Compound	Space group	Case	Theory	Remark	Result	experiment
BaSb2O6	No. 123	-	hybrid DFT (HSE06)	doubtful	calculated smallest direct gap 1.230 eV	-
ZnAu2SiS4	No. 31	-	hybrid DFT (HSE06)	-	calculated smallest direct gap 2.588 eV	-
CsNa2As	No. 225	-	DFT (PBEsol)	-	calculated smallest direct gap 0.592 eV	-
ordered PbSe0.6Te0.4	No. 160	-	DFT (LDA)	-	calculated smallest direct gap 1.077 eV	-
Mg2GaBiO6	No. 146	(10-10) biaxial strain, ε_∥ = -4.5%, ε_⊥ = 0	PBEsol0	-	calculated smallest direct gap 4.368 eV; energy relative to the unstrained cell 62.22 meV/atom; mean in-plane stress, positive in tension -22.42 GPa	-
Ag2ZnTiS3Te	No. 8	-	MN15	-	calculated smallest direct gap 3.187 eV	-
TlAsF6	No. 148	-	GW (G0W0 from PBEsol)	-	calculated smallest direct gap 8.791 eV	-
zinc-blende Si0.5Ge0.5	-	at a pressure of 1.5 GPa	r2SCANh	-	calculated smallest direct gap 2.858 eV	-
SrHfO3	No. 74	same cell size and shape as SrPtO3	GW (G0W0 from r2SCAN)	-	calculated smallest direct gap 5.960 eV	SrHfO3 (Pnma): band gap 6.1 eV (film, spectroscopic ellipsometry)
monoclinic Ba2BiSbO6	-	+1% [100] uniaxial strain	M06-SX	-	calculated smallest direct gap 4.398 eV	-
ordered ZnS0.25Se0.5Te0.25	No. 25	-	HISS	-	calculated smallest direct gap 2.477 eV	-
AlB3P2Sb2	No. 35	-	hybrid DFT (HSE06)	doubtful	calculated smallest direct gap 0.355 eV	-
MgCd5Se6	No. 21	-	RS-DDH	-	calculated smallest direct gap 1.974 eV	-
Sc2SbAsO6	No. 160	-0.8% (10-10) biaxial strain	GLLB-SC	-	calculated smallest direct gap 6.457 eV	-
Ca2AsPS6	No. 146	(0001) biaxial strain, ε_∥ = +1%, ε_⊥ = 0	rev-vdW-DF2	-	calculated smallest direct gap 2.486 eV	-
OsP4	No. 20	-	DFT (PBEsol)	-	calculated smallest direct gap 1.009 eV	OsP4 (h, triclinic, P-1): band gap 0.6 eV (powder, 450 to 500 K, thermal gap, twice the resistivity activation energy, resistivity vs temperature)
Na2CuAsS4	I-42m	-	HISS	-	calculated smallest direct gap 2.696 eV	-
LuCuO2	No. 194	-	hybrid DFT (HSE06)	-	calculated smallest direct gap 4.138 eV	-
epsilon-In2S3	-	-1% (11-20) biaxial strain	DFT (PBEsol)	-	calculated smallest direct gap 0.726 eV	unstrained In2S3 (β, I41/amd): smallest direct gap 2.03 eV (300 K, optical)
MgCd2WO6	No. 146	same cell size and shape as MgZn2WO6	GW (G0W0 from HSE06)	-	calculated smallest direct gap 4.949 eV	-
PdHgF6	R-3	-	DFT (r2SCAN)	-	calculated smallest direct gap 2.066 eV	-
ordered AgIn0.5Ga0.5S2	No. 82	-	hybrid DFT (HSE06)	-	calculated smallest direct gap 1.832 eV	-
Ga3Al2AsSb4	Imm2	-	DFT (r2SCAN)	-	calculated smallest direct gap 0.666 eV	-
ordered Mg0.75Hg0.25O	No. 12	-	TM	-	calculated smallest direct gap 1.368 eV	-